HISS+SOC run on NbW7 in P4/mmm, at 12 GPa finished: density of electronic states g(E) within roughly 0.2 eV on either side of the Fermi level = 0.229 states/eV per atom
PBEsol+SOC run on Fe6BGe2 in P-62m finished: density of electronic states g(E) within roughly 0.2 eV on either side of the Fermi level = 0.552 states/eV per atom, largest on-site spin moment = 2.249 Bohr magnetons, maximum absolute local orbital moment = 0.055 Bohr magnetons
DFT (PBEsol) run on CaCo2As2 in I4/mmm finished: density of electronic states g(E) within roughly 0.2 eV on either side of the Fermi level = 0.567 states/eV per atom, electron spin polarization in an energy window around EF = 22.92 %, largest on-site spin moment = 0.596 Bohr magnetons, MAE (positive for easy axis) = 0.017 meV/atom, MCA energy density (+ easy axis, − easy plane) = 0.170 MJ/m³, orbital magnetic moment of the most magnetic element = 0.033 Bohr magnetons; vs experiment: ordered moment 0.37 μB (for Co, 10 K, saturation magnetisation)
DFT (PBEsol) run on TaCoNiGa in F-43m finished: density of electronic states g(E) within roughly 0.2 eV on either side of the Fermi level = 0.975 states/eV per atom, Fermi velocity averaged over the Fermi surface = 2.149 10⁵ m/s
MS-B86bl run on Hf3W2C2N3 in R3m finished: density of electronic states g(E) within roughly 0.2 eV on either side of the Fermi level = 0.400 states/eV per atom
DFT (PBEsol) run on FePt3Mg2 in P4/mmm finished: density of electronic states g(E) within roughly 0.2 eV on either side of the Fermi level = 0.741 states/eV per atom, electron spin polarization in an energy window around EF = -57.85 %, largest on-site spin moment = 3.178 Bohr magnetons
vdW-DF-C09 run on CaPdP in P6_3/mmc, +1% biaxial strain in the (10-10) plane finished: density of electronic states g(E) within roughly 0.2 eV on either side of the Fermi level = 0.609 states/eV per atom
r2SCAN meta-GGA run on Ta2W3Ru4 in P-3m1 finished: density of electronic states g(E) within roughly 0.2 eV on either side of the Fermi level = 0.995 states/eV per atom